Task: estimate the PET-OMat-S (machine-learned potential) result for Mg2ZnO3 (space group Immm) (at 8 GPa).
Answer: cell volume per atom 9 Å^3/atom

Experimentally, LiIr (P-6m2) has a volume of 13.36 Å³/atom (diffraction).
Q: What does vdW-DF give for LiIr intermetallic (space group P-6m2, No. 187)?
A: The cell volume per atom is 14 Å^3/atom.

Q: What does MACE-MPA-0 (machine-learned potential) give for rubidium lithium tin oxide (Rb2Li2SnO4) (space group C2/m, No. 12)?
A: The G_VRH is 34.44 GPa, the modulus of elasticity (Hill average) is 87.83 GPa, the Poisson's ratio (Voigt–Reuss–Hill average) is 0.275, the longitudinal wave speed cL in a polycrystal is 4.850 km s⁻¹, the aggregate shear-wave velocity VS is 2.701 km s⁻¹ and the θD from elastic constants is 368.4 K.

Q: What does r²SCAN+SOC give for MgTiZrPd intermetallic (space group Cmm2, No. 35)?
A: The average DOS within approximately ±0.4 eV of the Fermi level is 0.650 states/eV per atom.

Task: estimate the HSE result for AgScZr2 intermetallic (space group P4mm, No. 99).
Answer: average DOS within approximately ±0.2 eV of the Fermi level 1.123 states/eV per atom and Fermi-surface average of vF 2.480 10⁵ m/s

Task: estimate the PET-OMAD-S (machine-learned potential) result for Zr2N (space group P42/mnm).
Answer: cell volume per atom 16 Å^3/atom

Task: estimate the r²SCAN result for copper indium nitride (Cu6In2N) (space group Fm-3m, No. 225) (remark: doubtful: two programs disagree under PBEsol; without LO-TO splitting).
Answer: ω_max(Γ) 378 cm-1

Task: estimate the HSE result for Ti5VC3N3 (space group P3m1).
Answer: cell volume per atom 9 Å^3/atom

Q: What does OFR2 give for Mg2HfIn intermetallic (space group C2/m, No. 12)?
A: The cell volume per atom is 20 Å^3/atom.

Q: What does r²SCAN+rVV10 give for CrCu2Pd intermetallic (space group P4/mmm, No. 123)?
A: The magnetic moment is 1.1 μB/atom.

Q: What does r²SCAN give for barium strontium hafnium sulfide (BaSrHfS4) (space group P2_1/m, No. 11)?
A: The cell volume per atom is 29 Å^3/atom.

Q: What does HSE06+D3(BJ) give for SnHfV2S8 (space group P2/m) (remark: doubtful: the cell isn't fully relaxed)?
A: The ΔEf is -1.1 eV atom⁻¹.